DFT results

At the GLLB-SC level, BaSbCl (Cc) (+1.5% uniaxial strain along [010]) shows a calculated Eg of 0.83 eV.
According to DFT (LDA), C3 Si1 Ta2 Zr2 (R3m) has a DOS near EF (about ±0.2 eV) of 0.325 states/eV per atom.
At the DFT-PBE level, δ-Al3Ni2 (+1.6% axial strain in the [0001] direction) shows a mean atomic volume of 14.0 Å^3/atom.
According to DFT-PBE, Ag3 C1 Mg1 (Pm-3m) has a theoretical density of 7.258 g/cm³, an average nearest-neighbor distance of 2.356 angstrom, a lattice constant a of 4.351 angstrom and a mean bond length between the Ag site and its 2 nearest neighbours of 2.175 angstrom.
At the DFT-PBE level, Al4 Ca5 Ni1 P5 (P3m1) shows a largest on-site spin moment of 0.000 μ_B.
At the DFT-PBE level, Al2 Li3 (R-3m) (at the lattice parameters of Li3In2) shows a DOS near EF (about ±0.2 eV) of 0.230 states/eV per atom, a ħω_p (directional average) of 4.673 eV, an ab-plane unscreened plasma frequency of 4.783 eV, a c-axis Drude plasma frequency of 4.445 eV, a ρ0λ averaged over transport directions of 18.86 10⁻¹⁶ Ω m² and a ρλ figure of merit for basal-plane transport of 17.81 10⁻¹⁶ Ω m².
In the lab, unstrained Ni0.5Pt0.5 (alloy, Fm-3m) shows an ordered moment of 0.28 μB (for Ni, magnetic diffuse neutron scattering). At the DFT-PBE level, Ni1 Pt1 (P3m1) ((11-20) plane strained biaxially by -0.8%) shows a DOS near EF (about ±0.2 eV) of 1.526 states/eV per atom, a spin polarization around the Fermi energy of -61.85 %, a largest on-site spin moment of 0.812 μ_B, a strain energy per atom of 2.035 meV/atom and a mean in-plane normal stress in the tension-positive convention of -2.929 GPa.
According to DFT-PBEsol, C2 V1 W1 Zr1 (R3m) ((0001) plane strained biaxially by +2.4%) has a calculated Eg of 0.00 eV.
At the DFT-PBEsol level, I2 Nb1 Se16 Ta3 (F222) shows a mean atomic volume of 25.8 Å^3/atom.
At the PBE+rVV10L level, Br1 Re1 Sb1 (P-6m2) shows a magnetic moment per atom of 0.20 μB per atom.
According to DFT-r2SCAN, As6 Ga1 In5 (Cm) ((001) plane strained biaxially by +3.6%) has a lattice constant a of 22.50 angstrom, a unit-cell parameter b of 4.425 angstrom, a c-axis length of 7.300 angstrom, a theoretical density of 5.222 g/cm³, an average nearest-neighbor distance of 2.605 angstrom and a shortest In–neighbor distance in the first coordination shell of 2.629 angstrom.
At the HSE06@PBE level, Al1 As4 Ga1 In2 (Fmm2) shows a calculated minimum vertical band gap of 0.751 eV.
At the r2SCAN+D3(BJ) level, Nb1 Se3 Te1 W1 (P3m1) (-1% axial strain in the [1-100] direction) shows a lattice constant a of 3.415 angstrom, a c-axis length of 13.15 angstrom, a theoretical density of 7.970 g/cm³, an average nearest-neighbor distance of 2.589 angstrom, a shortest W–neighbor distance in the first coordination shell of 2.538 angstrom and a distance from tungsten to the furthest atom in its first coordination sphere of 2.718 angstrom.
Measurements on Mo2Se3Te (alloy, P63/mmc) find an optical gap of 1.42 eV (1 layer, photoluminescence peak). According to HSE06@PBE, Mo2Se3Te (Pmm2) (-2.25% biaxial strain in the (010) plane) has a calculated Eg of 0.90 eV.
At the DFT-r2SCAN level, B2 AgMg (Pm-3m) (remark: doubtful) shows an average nearest-neighbor distance of 2.855 angstrom.
According to SevenNet-l3i5 (machine-learned potential), Al3 C4 Hf1 Ta1 (P-6m2) (-1.6% axial strain in the [1-100] direction) has a strain energy per atom of 2.449 meV/atom and a σ (uniaxial, tension positive) of -4.251 GPa.
According to DFT-PBE, Ca2 O6 Pt1 V1 (C2/m) has a DOS near EF (about ±0.2 eV) of 0.276 states/eV per atom, a spin polarization around the Fermi energy of 96.24 % and a largest on-site spin moment of 0.908 μ_B.
At the PET-OMat-S (machine-learned potential) level, Ga1 N2 Y1 (R3m) (remark: without LO-TO splitting) shows a top zone-centre optical mode of 610 cm-1.
According to DFT-r2SCAN, ThB12 (Fm-3m) (at 10 GPa) (remark: without LO-TO splitting) has a top zone-centre optical mode of 1009 cm-1.
At the B3LYP level, Ag1 Cs1 O1 (I4/mmm) (starting from the I4/m structure) shows a calculated Eg of 3.18 eV.
At the GFN1-xTB (tight binding) level, Al4 As1 P2 Sb1 (Cm) (+1.5% axial strain in the [010] direction) shows a mean atomic volume of 22.3 Å^3/atom.
At the DFT-HSE06 level, Cd2SeTe (P-4m2) shows a calculated minimum vertical band gap of 1.306 eV.
At the DFT (LDA) level, Hg1 Mn1 Se1 Te1 (P3m1) shows a formation energy per atom of 0.08 eV/atom.
At the rVV10 level, Mo1 Se4 Zr1 (P2/m) shows a DOS near EF (about ±0.2 eV) of 0.613 states/eV per atom, a spin polarization around the Fermi energy of 0.77 % and a largest on-site spin moment of 0.467 μ_B.